Computed values

MgNi2In in P6_3/mmc
functional: DFT (PBEsol)
elastic constant C33: 260.6 GPa
elastic constant C44: 32.32 GPa
Poisson's ratio (Hill average): 0.317
longitudinal speed of sound in a polycrystal: 4.984 km/s
transverse speed of sound in a polycrystal: 2.579 km/s
elastic Debye temperature: 349.7 K

MoPd6Zn in P4/mmm
functional: DFT (PBEsol)
density of states within about 0.4 eV of the Fermi level: 0.630 states/eV per atom

W9Tl2Si16 in C2, middle pair
functional: r2SCAN meta-GGA
theoretical gap between filled and empty levels: 0.000 eV

Ca3Pt2Au(100) in Cmmm, 7.4 Å thick film
functional: r2SCAN meta-GGA
surface energy: 0.8 J/m2

Ca2Bi3 in C2/m, (100) surface, 12.0 Å film
functional: r2SCAN meta-GGA
work function: 4.3 eV

Sn3Ge11Si2 in P3m1, neutral Ge vacancy (site 6 of 11), 48-atom host supercell, chemical potentials taken from the elemental phases
functional: PET-OMat-S (machine-learned potential)
formation energy: 1.4 eV

TaNbMoP3(010) in Amm2, 9.8 Å thick film
functional: TASK
remark: doubtful: the cells may differ in a second way, such as a distortion that only some of them made, so their differences needn't come from the stated change
work function: 3.8 eV

AA-stacked graphite (carbon), freestanding sheet, 4 ML
functional: DFT-LDA
work function: 4.7 eV
experiment: C (P63/mmc): work function 4.8 eV (film, 7 layers, Kelvin probe force microscopy in ultra-high vacuum)

CdHg2SeO6 in P-1, (100) surface, 11.9 Å film
functional: mBEEF
theoretical smallest direct gap: 1.799 eV

Nb6FeAs2(10-10) in P-62m, 12.2 Å thick film
functional: HSE06 hybrid DFT
remark: doubtful: it includes the strain energy of another functional's geometry
surface energy: 1.8 J/m2

La2Y2PtCu3 in Pmm2
functional: MACE-MPA-0 (machine-learned potential)
volume: 24 Å³/atom

4H(b)-tantalum diselenide, Ru dopant on a Ta site (site 2 of 2), on 1 of 12 sublattice sites
functional: rVV10
substitution energy: 0.7 eV